Calculated properties

formula & space group & case & theory & remark & result & experimental value \\
\hline
macedonite (lead titanate) & - & - & r2SCANh & - & calculated Eg 2.91 eV & - \\
CrV3O6 & P1 & - & r2SCAN+U & the magnetic order is undecided & magnetic moment 0.00 μB per atom & - \\
Sb2Po2S & R-3m & - & r2SCAN+rVV10 & - & magnetic moment 0.00 μB per atom & - \\
AgAu4Zn2Al & P4/mmm & - & r2SCAN+rVV10 & - & compression modulus 141 GPa & - \\
Y2GaP3 & Imm2 & - & r2SCAN+rVV10 & - & enthalpy of formation -1.37 eV per atom & - \\
RuCuZn2 & Fm-3m & (331) surface plane & DFT-r2SCAN & - & specific surface energy 1.81 J m-2 & - \\
Y3V4Ni2 & Fddd & - & DFT-r2SCAN & - & energy of the lowest non-ferromagnetic order relative to the ferromagnetic state -92 meV per magnetic atom & - \\
Cu3NiO6 & R-3m & - & r2SCAN+U & - & volume 13.6 Å3/atom & - \\
ScMo2Re2C4 & P-3m1 & (01-14) surface plane & DFT-r2SCAN & - & specific surface energy 2.64 J m-2 & - \\
CdAuCF6 & P21 & without spin polarization & r2SCAN+rVV10 & - & enthalpy of formation -1.86 eV per atom & - \\
germanium phosphide & Fm-3m & - & r2SCAN+rVV10 & - & volume 16.9 Å3/atom & GeP (C2/m): volume 20.75 Å³/atom (90 K, diffraction) \\
LiMg2BiTe & I212121 & - & r2SCAN+rVV10 & - & compression modulus 34 GPa & - \\
cobalt(II) oxide & C2221 & - & r2SCAN+U & - & enthalpy of formation -1.20 eV per atom & CoO (Fm-3m): formation enthalpy -237.9 kJ/mol \\
Pa2CrSi2 & Immm & - & DFT-r2SCAN & - & volume 19.3 Å3/atom & - \\
CaSn2Se4F2 & Aea2 & - & DFT-r2SCAN & - & magnetic moment 0.00 μB per atom & - \\
Mg2TaO4 & Pnnm & - & DFT-r2SCAN & - & enthalpy of formation -2.86 eV per atom & - \\
gallium monoxide & P63/mmc & without spin polarization & DFT-r2SCAN & - & calculated min. direct gap 1.58 eV & - \\
Cs2NiFeO4 & R-3 & - & the RPA on the spins' coupling (on r2SCAN+U's orbitals) & - & E_AFM − EFM (RPA) -370 meV per magnetic atom & - \\
Y2CuO4 & Cmce & - & DFT-r2SCAN & - & magnetic moment 0.00 μB per atom & - \\
germanium disulfide & P6222 & - & DD-r2SCANH with spin-orbit coupling & - & offset of the lowest direct gap above the band gap computed with DD-r²SCANH 0.09 eV & - \\
Ba2WPN5 & P21/m & - & DFT-r2SCAN & - & magnetic moment 0.00 μB per atom & - \\
Li2MoTe3 & Cm & - & DFT-r2SCAN & the magnetic order is undecided & magnetic moment 0.05 μB per atom & - \\
Ti3NiCu2 & P-3m1 & - & DFT-PBEsol & - & enthalpy of formation -0.14 eV per atom & - \\
Zn3GaN3 & P-6m2 & - & DFT-r2SCAN & - & volume 11.6 Å3/atom & - \\